Calculated properties

Y4FeAg (C2/c) by r2SCAN meta-GGA => average Y Bader charge 1.11 e, average Fe Bader charge -2.27 e, average Ag Bader charge -2.17 e
Pd2AgSe (Cmcm) by r2SCAN meta-GGA (remark: metallic, and in good metals electrons carry most of the heat) => ratio of bulk modulus to shear modulus 5.91, longitudinal elastic wave velocity (v_l) 3.93 km s⁻¹, transverse speed of sound 1.46 km s⁻¹, average sound speed v_avg 1.66 km s⁻¹, Debye temperature 191 K, κ_ph,min 0.57 W/m·K
Cd(CH4N2S)2(SCN)2 (P-1) by r²SCAN+rVV10 => electron band mass 2.50 m_e
YbNi4Ga (Cmmm) by r2SCAN meta-GGA => average volume per atom 14 Å^3/atom
Mo3Pd2N (P4_132) by r2SCAN meta-GGA => elastic shear modulus 131 GPa, modulus of elasticity 342 GPa, Poisson ratio (ν) 0.30, calculated density 10.8 g/cm^3, bulk modulus of elasticity 287 GPa, universal anisotropy index A^U 0.02; vs observed: bulk modulus = 333 GPa (cubic, 300 K, high-pressure powder XRD in diamond-anvil cell)
Bi-2223 (Sr2Ca2Bi2Cu3O10) by r²SCAN+U => strontium electric field gradient (V_zz) -3.82 ×10²¹ V/m², asymmetry parameter of the electric field gradient at Sr 0.02, magnitude of the Sr quadrupole coupling constant 28.2 MHz, highest Sr NQR frequency 4.69 MHz, calcium electric field gradient (V_zz) -1.80 ×10²¹ V/m², asymmetry parameter of the electric field gradient at Ca 0.01
Ni2PtAl (P4/mmm) by r2SCAN meta-GGA => ρλ figure of merit along the worst transport axis 14.1 ×10⁻¹⁶ Ω m², spin polarisation of the current 3 %
C18H10Cl2N2 (P2_1/c) by r2SCAN meta-GGA => r2SCAN band gap without spin-orbit coupling 2.25 eV